PBEsol predicts that AgAuK2P2Rb2 (space group #6) (under biaxial strain of -0.75% in the (010) plane) has a strain energy Es of 0.524 meV per atom and an average in-plane normal stress (+ tensile, − compressive) of -0.368 GPa.
vdW-DF2 predicts that BrHHfSe (space group #160) has a mean atomic volume of 21 Å³ per atom.
TASK predicts that BaHgKSb (space group #216) has a photon energy at which the absorption coefficient reaches 10 μm⁻¹ of 1.966 eV, a spectral reflectance at 589 nm of 49.63 %, a refractive index at 589 nm of 5.149, a refractive index at 193 nm of 2.031 and an extinction coefficient κ (λ = 193 nm) of 0.846.
r2SCAN predicts that cubic La2O3 has a mean atomic volume of 18 Å³ per atom. Measurements on it find a volume of 18.62 Å³/atom (diffraction).
PBEsol0 gives NaAg3HfTe4 (space group P-43m) (+1.6% uniaxial strain along [001]) a calculated smallest valence-to-conduction band gap at the same k-point of 3.553 eV.
PBEsol predicts that HfSbV (space group #139) has a mean atomic volume of 19 Å³ per atom.
MACE-MPA-0 (machine-learned potential) predicts that Na5AuAs2 (space group R-3m) has a softest optical mode frequency at q = 0 (negative if unstable) of 52.38 cm⁻¹.
SCAN+rVV10 predicts that O2Si (space group #141) (initial structure: I41/amd) has a calculated bandgap of 6.4 eV. Experiment gives O2Si (amorphous, fused silica) a band gap of 9.0 eV (298 K).
r2SCAN predicts that Al4GaNP4 (space group #44) (-2% uniaxial strain parallel to [001]) has a direction-averaged hole mass mh (harmonic mean) of 0.464 m₀, a strain energy Es of 2.104 meV per atom and a uniaxial normal stress (compression negative) of -1.784 GPa.
HSE03 gives gamma-CMo (space group #187) an electronic DOS in a window of about ±0.2 eV centered on the Fermi energy of 0.168 states/eV per atom and a mean Fermi velocity ⟨vF⟩ of 6.224 10⁵ m/s.
r2SCAN predicts that BeMgP4PbSn (space group #39) has an energy relative to the ordered I-4 structure of 21.99 meV per atom.
r2SCAN gives Mg2Sb2O7 (space group P-1) (remark: doubtful) a direction-averaged hole mass mh (harmonic mean) of 2.438 m₀.
EAM (force field) gives AgAlCu2 (space group #6) a B0 of 118 GPa.
HSE06+BSE gives 2H-AsGa (+3.6% shear deformation between [0001] and [1-100]) a median optical transition energy E_med of 3.766 eV.
mBEEF gives NbS3Te3W2 (space group #8) (under biaxial strain of +2.4% in the (100) plane) an electronic DOS in a window of about ±0.2 eV centered on the Fermi energy of 0.355 states/eV per atom.
r2SCAN gives MgPd5Sn (space group P4/mmm) a unit-cell edge length a of 3.996 Å, a c-axis lattice parameter of 7.406 Å, a calculated density of 9.481 g/cm3 and a ⟨dNN⟩ of 2.697 Å.
r2SCAN predicts that Pt8Ag (space group I4/mmm) has a formation enthalpy of 0.0 eV atom⁻¹.
MACE-MPA-0 (machine-learned potential) gives Al5GeNi6 (space group #65) (remark: without LO-TO splitting) a highest-frequency Γ mode without LO–TO splitting of 335 cm⁻¹.
PBEsol predicts that Ag3GdIn3Y2 (space group #38) has a magnetic moment per atom of 0.8 μB per atom.
PBEsol predicts that LuO7Si2Y (space group #5) (keeping the YLuGe2O7 lattice) has a me* of 0.45 m₀.
WC predicts that Bi2RuTiO6 (space group C2/m) (at 4 GPa) has an electronic DOS in a window of about ±0.2 eV centered on the Fermi energy of 0.337 states/eV per atom.
PET-OMat-S (machine-learned potential) predicts that AuPdSn4 (space group #123) has a mean atomic volume of 25 Å³ per atom.
r2SCAN predicts that Pb5Se6Zn (space group #12) (remark: doubtful) has a me* of 0.18 m₀.
r2SCAN gives Ag5Ta (space group #12) a calculated density of 11.59 g/cm3, a ⟨dNN⟩ of 2.802 Å, a unit-cell edge length a of 9.666 Å, a unit-cell edge length b of 2.802 Å, a c-axis lattice parameter of 8.483 Å and a ∠(a, c) of the conventional cell of 116.1 deg.
r2SCAN predicts that BaRhWO6 (space group P312) has a mean atomic volume of 15 Å³ per atom.
PBEsol gives Mg2Pt3Sc2 (space group #166) (under biaxial strain of -1.5% in the (0001) plane) an electronic DOS in a window of about ±0.2 eV centered on the Fermi energy of 0.520 states/eV per atom, a strain energy Es of 5.454 meV per atom and an average in-plane normal stress (+ tensile, − compressive) of -3.227 GPa.
PBEsol+SOC gives LuCo (space group R-3m) an electronic DOS in a window of about ±0.2 eV centered on the Fermi energy of 1.052 states/eV per atom, a max. atomic spin moment ms of 0.821 Bohr magnetons and a highest atom-resolved orbital moment mL in absolute value of 0.064 Bohr magnetons.
r2SCAN gives Cu2Se5Sr2Zr (space group #12) (+3% uniaxial strain parallel to [010]) a mean atomic volume of 24 Å³ per atom.
vdW-DF-cx gives NiO (space group R3m) an electronic DOS in a window of about ±0.2 eV centered on the Fermi energy of 1.006 states/eV per atom, a DOS spin polarization near EF of -33.86 % and a max. atomic spin moment ms of 1.403 Bohr magnetons. Experimentally, NiO (Fm-3m) has an ordered moment of 2 μB (for Ni, bulk).
r2SCAN predicts that S2Tl2Zn (space group #72) has a me* of 0.34 m₀.
PET-MAD-S 1.6 (machine-learned potential) predicts that BPt6Y2 (space group #225) (remark: without LO-TO splitting) has a highest-frequency Γ mode without LO–TO splitting of 525 cm⁻¹.
PBEsol predicts that Rh3Co13 (space group Cmm2) (-1% biaxial strain in the (010) plane) has an electronic DOS in a window of about ±0.4 eV centered on the Fermi energy of 1.159 states/eV per atom, a DOS spin polarization near EF of -22.10 %, a max. atomic spin moment ms of 1.663 Bohr magnetons and an average in-plane normal stress (+ tensile, − compressive) of -5.163 GPa.